DFT results

HISS gives Ga3Al2N4P (Cm) (+2% biaxial strain in the (010) plane) a calculated bandgap of 1.50 eV.

Measurements on TiN (Fm-3m) find a band gap of 0 eV (rock-salt (B1), a metal, no gap). GW (G0W0@PBEsol) gives TiN a calculated bandgap of 0.00 eV.

DFT-PBEsol predicts that W5Ag (Cmmm) (+2% biaxial strain in the (001) plane, other dimensions held) has a calculated bandgap of 0.00 eV.

HISS+SOC predicts that InSc₂N₃ (Cmcm, orthorhombic) has a calculated bandgap of 2.23 eV.

When MoAs2 (C2/m) is measured, the band gap is 0 eV (a metal, no gap). hybrid DFT (HSE06) gives MoAs₂ (Pa3̄, cubic) a calculated bandgap of 0.00 eV.

DFT (LDA) gives Y₄MgSe₇ (Cm, monoclinic) a calculated bandgap of 0.49 eV.

TASK gives AlIn₂Sc₂N₅ (R3m, rhombohedral) (at 4 GPa) a calculated bandgap of 2.69 eV.

hybrid DFT (HSE06) gives SnRbCsBrCl₃I₂ (C2, monoclinic) a calculated bandgap of 2.48 eV.

Experimentally, unstrained Ga2S3 (monoclinic, Cc) has a band gap of 3.05 eV (single crystal, 300 K, thermoreflectance). GW (G0W0@r2SCAN) gives Ga₂S₃ (Imm2, orthorhombic) (+0.5% biaxial strain in the (001) plane) a calculated bandgap of 3.06 eV.

rSCAN gives Sn4S3Te (C2/m) (on the lattice of Pb4S3Te) (remark: doubtful: so small a gap may close between the k-points) a calculated bandgap of 0.02 eV.

r2SCAN+SOC predicts that InGa₃AsBi₃ (R3m, rhombohedral) has a calculated bandgap of 0.00 eV.

PBE0 predicts that Al₅As₃P₂ (R3m, rhombohedral) has a calculated bandgap of 2.71 eV.

optB88-vdW predicts that TaAg₃Se₄ (P4̄3m, cubic) has a calculated bandgap of 1.43 eV.

AM05 gives LuBa₂AsO₆ (Fm3̄m, cubic) a calculated bandgap of 2.57 eV.

GW (G0W0@HSE06) gives HfSr₂S₄ (Pbam, orthorhombic) (+0.5% uniaxial strain along [010]) a calculated bandgap of 2.96 eV.

hybrid DFT (HSE06) predicts that LiSrSF (P4/nmm, tetragonal) has a calculated bandgap of 4.70 eV.

r2SCAN+D3(BJ) gives B₂PAs (P4̄m2, tetragonal) a calculated bandgap of 1.28 eV.

r2SCAN+rVV10 predicts that OsOBr₂ (Immm, orthorhombic) (on the lattice of OsOCl2) has a calculated bandgap of 0.00 eV.

Measurements on Al0.5In0.5N (alloy, wurtzite, P63mc) find an optical gap of 2.56 eV (film, sputtered on sapphire, degenerate n-type 10^20-10^21 cm-3, Burstein-Moss shifted). GW (G0W0@r2SCAN) gives InAlN2 (P3m1) (-0.5% biaxial strain in the (11-20) plane) a calculated bandgap of 2.20 eV.

hybrid DFT (HSE06) predicts that Pb2ZnSSe2 (P-3m1) has a calculated bandgap of 0.45 eV.

HISS gives Lu₄C₃ (I4̄3d, cubic) a calculated bandgap of 1.55 eV.

DSH gives ScGaAl2N4 (Pmm2) (+4.5% biaxial strain in the (001) plane, other dimensions held) a calculated bandgap of 4.15 eV.

hybrid DFT (HSE06) gives AlGa₂InAs₄ (Cm, monoclinic) a calculated bandgap of 1.31 eV.

r2SCAN-L gives TlLa₂MgN (P4/mmm, tetragonal) a calculated bandgap of 0.00 eV.

DSH gives Na₂ClBr (R3̄m, rhombohedral) a calculated bandgap of 7.31 eV.

hybrid DFT (HSE06) predicts that Sc4As3N (Pm-3m) has a calculated bandgap of 0.00 eV.

DD-RSH-CAM gives H₃OBr (R3m, rhombohedral) a calculated bandgap of 7.81 eV.

HSE12 predicts that α′-InAg₃ has a calculated bandgap of 0.00 eV.

hybrid DFT (HSE06) predicts that Ge₅Se₆ (C2/m, monoclinic) has a calculated bandgap of 0.00 eV.

hybrid DFT (HSE06) gives Zn₄Cd₃S₇ (R3m, rhombohedral) a calculated bandgap of 2.43 eV.

r2SCAN+rVV10 predicts that In₄CuIr (P4/mmm, tetragonal) has a calculated bandgap of 0.00 eV.

r2SCAN-L predicts that Ga3Al5As4P4 (R3m) has a calculated bandgap of 1.37 eV.